Computed values

A substitutional Sb impurity at the Ge site (next to 2 S and 1 Se) in monoclinic Ge2SSe (P21/m, monoclinic) (site fraction 1/16) was studied in r²SCAN, where its calculated largest eigenvalue gap in the neighborhood of the Fermi level equals 1.146 eV and its calculated ε(lowest unoccupied) − ε(highest occupied) equals 0.000 eV. Measurements on undoped Ge2SSe (alloy, Pnma) find a band gap of 1.28 eV (optical absorption).
The (11-20) face of trigonal Pb2SnS2Se (P3m1, trigonal) (d_slab = 6.4 Å) was studied in LDA, where its electron affinity (EA) equals 4.21 eV.
Within HSE06, the (11-20) face of WZ AlAs (d_slab = 4.0 Å) is found to have a calculated minimum direct band gap of 2.856 eV. In the lab, bulk AlAs (zincblende, F-43m) shows a smallest direct gap of 3.02 eV (300 K, earlier measurement quoted from literature).
Within PBE, the (101) face of θ-Al2Cu (I4/mcm, tetragonal) (d_slab = 9.5 Å) is found to have a work function Φ of 4.53 eV.
The (001) face of orthorhombic hafnium titanium nitride (HfTi4N5) (Immm, orthorhombic) (d_slab = 7.6 Å) was studied in PBE, where its surface formation energy equals 2.64 J m-2.
The (010) face of monoclinic Ga5AsSb4 (Cm, monoclinic) (d_slab = 8.5 Å) was studied in LDA (remark: doubtful: it includes the strain energy of another functional's geometry), where its surface formation energy equals 0.67 J m-2.
Within HSE06, a substitutional Sn impurity at the As site in tetragonal Al4P3As (I-42m, tetragonal) (biaxial ε∥ = -0.5% on (001), doping level 1/4) (remark: doubtful) is found to have a total magnetic moment per cell of 1 μ_B.
The (010) face of orthorhombic GaAl2AsSb2 (Imm2, orthorhombic) (d_slab = 19.1 Å) was studied in PBEsol, where its calculated energy gap equals 0.46 eV.
An atomically thin sheet of orthorhombic tungsten sulfide (WS2) (Pmn21, orthorhombic) (1 ML) was studied in PBE+D3(BJ) (remark: doubtful), where its work function Φ equals 5.58 eV. Measurements on WS2 (P63/mmc) find a work function of 4.9 eV (monolayer, doped).
A substitutional Bi impurity at the S site (site 3 of 4) in trigonal W3MoS4Se4 (P3m1, trigonal) (site fraction 1/12) was studied in PBE+D3(BJ) (remark: doubtful), where its total magnetic moment per cell equals 0.495 μ_B and its largest local magnetic moment (spin contribution) equals 0.075 μ_B.
Within r²SCAN, the (11-20) face of rhombohedral ruthenium palladium silicide (RuPdSi4) (R-3m, rhombohedral) (d_slab = 8.1 Å) is found to have a density of states N(E) averaged over approximately EF ± 0.2 eV of 0.408 states/eV per atom.
Within LDA, a film, in (101) orientation, of barium copper arsenide (BaCu2As2) (thickness: approx. 8 Å, indexing: ordered cell, substitution: Sb for outermost As) is found to have a density of states N(E) averaged over approximately EF ± 0.2 eV of 0.473 states/eV per atom.